First-principles data

Q: What does hybrid DFT (HSE06) give for MgBe2Se3 (#36)?
A: The calculated minimum direct band gap is 4.45 eV, the calculated SOC-corrected band gap is 4.23 eV, the density ρ is 3.91 g/cm3 and the formation energy with respect to competing phases is 33 meV atom⁻¹.

When CsCdBr3 (P63/mmc) is measured, the optical gap is 4.1 eV (experimental value quoted from earlier work).
Task: estimate the hybrid DFT (HSE06) result for CsCdBr3 (#194).
Answer: calculated minimum direct band gap 4.12 eV and calculated SOC-corrected band gap 3.98 eV

Task: estimate the G0W0@r2SCAN result for ScAlCO (#186).
Answer: calculated E_g (G0W0) 2.57 eV

Q: What does DFT (r2SCAN) give for KSi2N3 (#36)?
A: The density ρ is 3.40 g/cm3, the formation energy with respect to competing phases is 21 meV atom⁻¹ and the cohesive energy (E_coh) is 5.21 eV/atom.

Task: estimate the DFT (r2SCAN) result for interstitial Si in FeCo4Ga (C2/m).
Answer: volume occupied by a single inserted Si atom 18.6 Å^3 and net cell magnetic moment change ΔM for one added Si atom -1.44 μB

Q: What does DFT (r2SCAN) give for the (010) surface of ZnMo2O4 (Ima2)?
A: The valence band maximum below the vacuum level is 3.70 eV.

Task: estimate the DFT (r2SCAN) result for interstitial B in orthorhombic MgSiN2 (Pna21).
Answer: volume occupied by a single inserted B atom 15.5 Å^3 and net cell magnetic moment change ΔM for one added B atom 1 μB

Task: estimate the hybrid DFT (HSE06) result for Hg2NiTeO6 (#148).
Answer: formation energy -0.77 eV/atom

Q: What does DFT (r2SCAN) give for AgAlTe2 (#115)?
A: The formation energy is -0.41 eV/atom.

Task: estimate the r2SCAN+rVV10 result for the (112) surface of LaMgGa3 (#119).
Answer: specific surface energy 0.97 J m⁻²

Task: estimate the DFT (r2SCAN) result for an O interstitial (O_{i}) in FeAl6 (#63).
Answer: volume occupied by a single inserted O atom 7.2 Å^3 and net cell magnetic moment change ΔM for one added O atom 0.00 μB

Q: What does r2SCAN+rVV10 give for BaCa3Ti4O12 (#107)?
A: The volume per atom is 11.9 Å³/atom.

Task: estimate the r2SCAN+rVV10 result for PtPb2 (I4/mcm).
Answer: volume per atom 23.4 Å³/atom

Task: estimate the DFT (r2SCAN) result for ScHf4N5 (#87).
Answer: shear modulus μ 179 GPa and E 439 GPa

Task: estimate the DFT (r2SCAN) result for the (111) surface of Zr6ZnGa (#200).
Answer: WF 3.48 eV

Task: estimate the r2SCAN+rVV10 result for MgInAlTe4 (#82).
Answer: volume per atom 33.6 Å³/atom

Task: estimate the r2SCAN+rVV10 result for Tl3Ca4O9 (C2/m).
Answer: compression modulus 117 GPa

Q: What does DFT (r2SCAN) give for NaAu4Ga2 (#14)?
A: The formation energy is -0.30 eV/atom.

In experiments on Li (bcc, Im-3m), the band gap is 0 eV (a metal, no gap).
Task: estimate the r2SCAN+rVV10 result for Li (#229) (no spin).
Answer: calculated band gap 0.00 eV

As measured, La2O3 (P-3m1) has a band gap of 5.4 eV (single crystal, optical absorption edge).
Task: estimate the DFT (r2SCAN) result for La2O3 (#148).
Answer: calculated band gap 3.99 eV

As measured, ScCoGe2 (Pbam) has a volume of 15.38 Å³/atom (diffraction).
Q: What does DFT (r2SCAN) give for ScCoGe2 (#55)?
A: The volume per atom is 15.2 Å³/atom.

Q: What does r2SCAN+rVV10 give for La3Bi2Te (#71)?
A: The volume per atom is 35.5 Å³/atom.

Measurements on CaMg2Sb2 (P-3m1) find a density of 3.95 g/cm³ (Al2CaSi2 type, direct density measurement).
Q: What does r2SCAN+rVV10 give for CaMg2Sb2 (#164)?
A: The density ρ is 3.93 g/cm3, the formation energy with respect to competing phases is -103 meV atom⁻¹ and the cohesive energy (E_coh) is 3.16 eV/atom.

Task: estimate the r2SCAN+rVV10 result for KCu2Se2 (I4/mmm).
Answer: compression modulus 42 GPa

Task: estimate the r2SCAN+rVV10 result for the (110) surface of C2H4O2SeS (#7).
Answer: specific surface energy 0.23 J m⁻²

Task: estimate the DFT (r2SCAN) result for Ti3CO (#15).
Answer: net spin moment 0.00 μB per atom

Q: What does DFT (r2SCAN) give for ReIr (P-6m2)?
A: The shear modulus μ is 222 GPa and the E is 561 GPa.

Q: What does r2SCAN0 give for Hf7TiO16 (Fm-3m)?
A: The formation energy is -3.70 eV/atom.

Q: What does r2SCAN+rVV10 give for lead-tin yellow type I (Pb2SnO4) (#135)?
A: The density ρ is 8.20 g/cm3, the formation energy with respect to competing phases is -19 meV atom⁻¹ and the cohesive energy (E_coh) is 4.55 eV/atom.

Task: estimate the r2SCAN+rVV10 result for the (0001) surface of BTe (R-3m).
Answer: specific surface energy 0.15 J m⁻²

Task: estimate the hybrid DFT (HSE06) result for HgGeS (#11).
Answer: calculated minimum direct band gap 1.89 eV, calculated SOC-corrected band gap 1.05 eV, density ρ 6.27 g/cm3 and formation energy with respect to competing phases 79 meV atom⁻¹

Q: What does r2SCAN+U give for Ba7CaCr8F40 (P1) (remark: the magnetic order is undecided)?
A: The net spin moment is 0.00 μB per atom.